- TiO<sub>2</sub>-II, substitutional gallium impurity at the titanium site, Ga doping level: 12.5%: DFT-r2SCAN net spin magnetic moment per cell 1 Bohr magnetons, largest atomic spin magnetic moment 0.235 Bohr magnetons
- IrLaSi<sub>3</sub> (space group I4mm), substitutional aluminum impurity at the silicon site (5-fold site), 1 out of 15: DFT-PBEsol energy of substitution 0.44 eV
- Cu2InGaO4 (space group P-3m1): DFT-PBEsol (remark: without LO-TO splitting) highest optical phonon frequency at Γ 731 1/cm
- InCsO<sub>2</sub> (space group P6<sub>3</sub>/mmc), neutral indium vacancy, periodic cell with 32 atoms: r²SCAN+D3(BJ) theoretical widest gap in the density of states around E<sub>F</sub> 2.411 eV, theoretical ε(lowest unoccupied) − ε(highest occupied) 0.000 eV
- (11-20) GeS surface (space group R3m), 9.4 Å slab: HSE06@PBE CBM depth below vacuum 3.80 eV [experiment: GeS (Pnma): electron affinity = 4.11 eV (photoemission ionisation energy minus band gap)]
- IrTe2 (space group P-3m1), Nb substituting for Ir, 11.1% Nb: DFT-PBE density of states within about 0.4 eV of the Fermi energy 0.465 states/eV per atom
- (010) orthorhombic PbCsBr<sub>3</sub> surface (space group Pnma), 4.5 Å slab: DFT-PBEsol CBM depth below vacuum 2.55 eV
- ordered Cd<sub>0.25</sub>Hg<sub>0.75</sub>Te (space group Pmm2), substitutional gallium impurity at the mercury site (site 1 of 4), 1 out of 12: PBE+D3 (remark: doubtful: it includes the strain energy of another functional's geometry) energy of substitution -0.24 eV
- TiMo3 (space group Pm-3n), Ta substituting for Mo, 1 in 24: DFT-PBEsol lattice parameter a 4.993 angstrom, average distance from the dopant site to its 14 nearest neighbors 2.912 angstrom, ΔV/V (per-atom volumes) 0.551 %
- příbramite (CuSbSe<sub>2</sub>) (space group Pnma): DFT-PBE volume 24.6 Å³ per atom
- (001) FeSi-type MnSi surface, 9.0 Å slab: DFT-PBE surface energy σ 2.04 J m-2
- (10-10) Ti<sub>2</sub>ZrN<sub>3</sub> surface (space group P-3m1), 10.7 Å slab: DFT-PBE surface energy σ 2.47 J m-2